Simulation summary

- Sn2S3Se, sheet, uniaxial Δa/a0 = +3%, with a the shortest lattice vector: r2SCAN CBM depth below vacuum 5.40 eV
- Ni5AuZn6 (#47), +2% (100) biaxial strain: SevenNet-0 (machine-learned potential) (remark: doubtful: it relaxed to a cell whose proportions differ from the given one's by over 8%) elastic strain energy 0.269 meV per atom, average in-plane stress (tensile positive) 0.030 GPa
- TaSiC2 (#186): r2SCAN (remark: doubtful: it includes the strain energy of another functional's geometry) formation energy -0.01 eV per atom
- MgCd2Zn2S5 (#160): MACE-MPA-0 (machine-learned potential) C44 15.55 GPa
- BiSc2AlO6 (#146): PBE electron effective mass m* 0.90 m_0
- Ti2Sn2S7Se, sheet, +3.2% uniaxial strain along a shortest lattice vector: MS2 work function Φ 6.19 eV
- PbSnTe2 (R-3m): r2SCAN calculated band-gap energy 0.47 eV
- SrBrI, sheet: PW91 electron effective mass m* 0.39 m_0
- NiCuAl3 (#156), under 2.5 GPa pressure: PBE electronic density of states near the Fermi level (within about 0.2 eV) 0.196 states/eV per atom
- KV3O8 (P21/m): PBE+U V/N 14.9 Å^3/atom
- CdZnO2 (P3m1): PBEsol mass per unit volume 6.241 g/cm3, average nearest-neighbour interatomic distance 2.048 Å, unit cell dimension a 3.386 Å, c-axis lattice parameter 16.87 Å, mean distance d_avg of the 4 nearest atoms from the Cd site 2.167 Å
- LiZr2S4 (#12), -2.4% (100) biaxial strain: r2SCAN V/N 19.7 Å^3/atom
- Ti4C3N (#166), in the Hf4C3N lattice: PBE calculated band-gap energy 0.00 eV
- GaAl2Sb3 (#44), +2% uniaxial deformation along [010]: PBE V/N 30.5 Å^3/atom
- YLuSi2O7 (#5), uniaxial [001] strain of +1.6%, laterally clamped: r2SCAN electron effective mass m* 0.50 m_0
- BST 50/50 (#225), -4.5% uniaxial deformation along [111]: PBE direction-averaged hole mass mh (harmonic mean) 1.142 m_0
- K3FeF6 (#225): PBEsol (remark: doubtful) electron effective mass m* 9.09 m_0
- Ga5AlN6 (#146), -0.8% (0001) biaxial strain: r2SCAN unit cell dimension a 5.453 Å, c-axis lattice parameter 15.54 Å, mass per unit volume 5.720 g/cm3, average nearest-neighbour interatomic distance 1.915 Å, minimum first-shell coordination distance d_min of Al 1.881 Å, longest Al–neighbour distance in the first coordination sphere 1.898 Å
- CoNiCuSn (#11), +1.5% uniaxial deformation along [001]: vdW-DF-cx magnetization M 0.31 μB/atom
- hcp elemental magnesium: PBEsol C13 21.65 GPa, C33 69.35 GPa, C44 19.07 GPa, isotropically averaged Drude plasma energy 7.723 eV, ab-plane unscreened plasma frequency 7.531 eV, ωp ∥ c 8.093 eV; vs observed: C13 21.4 GPa (single crystal), C33 61.55 GPa (hexagonal, single crystal, 298 K), C44 16.4 GPa (experimental value quoted from the AIP Handbook)
- SbNbC2, sheet, in-plane uniaxial ε = +2.4%, ⊥ shortest lattice translation: PBEsol direction-averaged hole mass mh (harmonic mean) 0.687 m_0, elastic strain energy 5.650 meV per atom, uniaxial stress as force per unit width (positive for tension) 3.118 N/m
- lithium strontium orthosilicate (#152): rigid-ion Morse (force field) V/N 11.7 Å^3/atom
- Ge2Si5C5 (#8), under 8 GPa pressure: PBE (remark: doubtful: the cells may differ in a second way, such as a distortion that only some of them made, so their differences needn't come from the stated change) V/N 12.5 Å^3/atom
- Li3Co2CuO6 (C2/m): WC calculated band-gap energy 0.00 eV